{"compound": "CsC2O2", "space_group": "C2/m", "system": "-2.4% uniaxial strain along [010]", "method": "DFT-PBEsol", "volume [Å3/atom]": 18.6}
{"compound": "monoclinic ordered Rb0.5Cs0.25K0.25AgTe", "space_group": "C2/m", "method": "DFT-HSE06", "density ρ [g/cm³]": 5.006, "mean NN distance [Å]": 3.122, "length of lattice vector a [Å]": 22.66, "lattice constant b [Å]": 4.828, "c [Å]": 8.372, "angle between the a and c axes of the conventional cell [°]": 111.5}
{"compound": "triclinic Ba3As2P4N8O6", "space_group": "P-1", "method": "DFT-r2SCAN", "volume [Å3/atom]": 13.7}
{"compound": "monoclinic K2HgBrCl3", "space_group": "Cm", "method": "DFT-r2SCAN", "ΔHf [eV/atom]": -1.58}
{"compound": "TaZnSi2", "space_group": "P4/mmm", "method": "PET-OMAD-S (machine-learned potential)", "volume [Å3/atom]": 14.4}
{"compound": "CSi7", "space_group": "R3", "method": "DFT-r2SCAN", "remark": "doubtful: the cells may differ in a second way, such as a distortion that only some of them made, so their differences needn't come from the stated change", "electronic density of states near the Fermi level (within about 0.2 eV) [states/eV per atom]": 0.132}
{"compound": "CaPdAg4", "space_group": "F-43m", "system": "-1% biaxial strain in the (111) plane", "method": "SevenNet-l3i5 (machine-learned potential)", "total energy per atom referenced to zero strain [meV atom⁻¹]": 1.500, "direction-averaged in-plane stress σip (positive for tension) [GPa]": -1.244}
{"compound": "monoclinic Nb2Mo3", "space_group": "C2/m", "method": "BLYP", "volume [Å3/atom]": 17.3}
{"compound": "monoclinic AuNO2F6", "space_group": "P2/m", "method": "rVV10", "remark": "doubtful", "harmonic mean of the directional hole effective masses [m_0]": 3.157}
{"compound": "Li3VO4", "space_group": "P-43m", "method": "mBEEF", "theoretical bandgap energy [eV]": 4.21, "experiment": "Li3VO4 (Pmn21): optical gap 3.87 eV (single crystal, UV-visible transmission edge)"}
{"compound": "rhombohedral PtNi2Si4", "space_group": "R-3m", "system": "at 6 GPa", "method": "r²SCAN+rVV10", "volume [Å3/atom]": 13.1}
{"compound": "tetragonal ordered Zr0.5Hf0.5Ru", "space_group": "P4/mmm", "method": "DFT-r2SCAN", "theoretical bandgap energy [eV]": 0.00}
{"compound": "rhombohedral NaAlPb2O6", "space_group": "R3", "system": "on the lattice of NaFePb2O6", "method": "DFT-r2SCAN", "theoretical bandgap energy [eV]": 0.66}
{"compound": "rhombohedral ordered Sc0.5Al0.5N", "space_group": "R3m", "system": "+3% biaxial strain in the (0001) plane", "method": "DFT (LDA)", "total energy per atom referenced to zero strain [meV atom⁻¹]": 21.04, "direction-averaged in-plane stress σip (positive for tension) [GPa]": 9.325}
{"compound": "LaPd4Zn", "space_group": "Cmmm", "system": "-4.5% biaxial strain in the (100) plane", "method": "TM", "theoretical bandgap energy [eV]": 0.00}
{"compound": "tetragonal Ta8Cd", "space_group": "I4/mmm", "method": "DFT-HSE06", "ΔHf [eV/atom]": 0.06}
{"compound": "monoclinic LuScO4", "space_group": "Cm", "system": "on the lattice of LuYO4", "method": "PBEsol+SOC", "theoretical minimum direct band gap [eV]": 3.281}
{"compound": "rhombohedral BaPdLiIn", "space_group": "R3m", "method": "DFT-HSE06", "volume [Å3/atom]": 28.0}
{"compound": "TlGa3Al2P6", "space_group": "P3m1", "method": "DFT-PBEsol", "lowest zone-centre optic mode frequency (negative when imaginary) [cm⁻¹]": 34.43}
{"compound": "rhombohedral Sc2In2Y3N7", "space_group": "R3m", "method": "r²SCAN+D3(BJ)-ATM", "electron effective mass [m_0]": 0.47}
{"compound": "rhombohedral LaNiAl4Ge2", "space_group": "R-3m", "system": "+1% biaxial strain in the (0001) plane", "method": "MACE-MPA-0 (machine-learned potential)", "remark": "without LO-TO splitting", "maximum zone-center phonon frequency (no LO-TO splitting) [cm⁻¹]": 287}
{"compound": "tetragonal Zn5In2S8", "space_group": "I-4m2", "method": "DFT-HSE06", "theoretical bandgap energy [eV]": 2.63, "experiment": "Zn5In2S8 (hexagonal): band gap 2.84 eV"}
{"compound": "tetragonal Y3Pt2Zn", "space_group": "P4/mmm", "method": "DFT-PBEsol", "stiffness matrix element C33 [GPa]": 135.4, "stiffness matrix element C44 [GPa]": 42.15, "Voigt-Reuss-Hill Poisson ratio ν_VRH": 0.315, "longitudinal sound speed in the polycrystalline material [km/s]": 3.997, "polycrystalline transverse sound velocity [km/s]": 2.078, "Debye temperature from elastic wave velocities [K]": 251.3}
{"compound": "Fr3Cs2HBr4", "space_group": "C2/m", "method": "AM05", "remark": "doubtful: it includes the strain energy of another functional's geometry", "enthalpy of mixing ΔH_mix from the I4/m end members Fr5HBr4 and Cs5HBr4 [meV atom⁻¹]": 0.561}